Computed values

Ca2IrZnO6 (space group C2/m) was studied in v2-sregTM, where its DOS within ~0.2 eV of E_F equals 0.115 states/eV per atom, its spin polarisation in the vicinity of the Fermi level equals -33.53 % and its maximum local spin moment equals 1.553 μB.
In4Sb2Se9 (space group Cm) was studied in HSE06+D3(BJ), where its computed minimum vertical band gap equals 1.137 eV.
Within PBEsol, BaFeRhO6 (space group P312) (at 1.5 gigapascals) (remark: doubtful) is found to have a volume change of -1.587 %.
HgZnO2 (space group R-3m) ((10-10) biaxial strain, ε = -1.6%) was studied in M11-L (remark: doubtful: a label or description may not fit the structure that was computed), where its computed minimum vertical band gap equals 1.403 eV.
chromium titanium aluminium carbide (space group P63/mmc) was studied in HSE06, where its DOS within ~0.4 eV of E_F equals 0.260 states/eV per atom, its spin polarisation in the vicinity of the Fermi level equals 17.99 % and its maximum local spin moment equals 2.142 μB.
Measurements on CaO (Fm-3m) at ambient pressure find a volume of 13.91 Å³/atom (diffraction). CsCl-type calcia (at 6 gigapascals) was studied in HSE06, where its atomic volume equals 12 Å3/atom.
LaRhP (space group P63/mmc) was studied in PBEsol, where its elastic stiffness constant C33 equals 155.7 GPa, its elastic stiffness constant C44 equals 37.65 GPa, its ν_VRH equals 0.354, its longitudinal wave speed c_L in a polycrystal equals 4.887 km/s, its v_t (polycrystal) equals 2.323 km/s and its Debye temperature from elastic constants equals 286.7 K.
trisodium hexafluoroaluminate (space group I4/mmm) (at 10 gigapascals) was studied in PBEsol (remark: doubtful), where its hole effective mass m_h* harmonically averaged over directions equals 4.679 m_0.
alpha-O (space group C2/m) (-3% biaxial strain in the (100) plane) was studied in rVV10, where its maximum local spin moment equals 0.645 μB, its E_strain equals 0.881 meV/atom and its mean in-plane normal stress in the tension-positive convention equals -0.294 GPa.
Cs2CuIrCl6 (space group Fm-3m) was studied in MACE-MPA-0 (machine-learned potential), where its atomic volume equals 26 Å3/atom.
Within G0W0+BSE, CS14 (space group R-3m) is found to have a binding energy of the first direct exciton of 1.805 eV and an optical gap (lowest bright exciton) of 3.348 eV.
Measurements on NbPt (phase not stated) find a band gap of 0 eV (a metal, no gap). Within mBEEF, NbPt (space group P2/m) is found to have a computed VBM–CBM gap of 0.0 eV.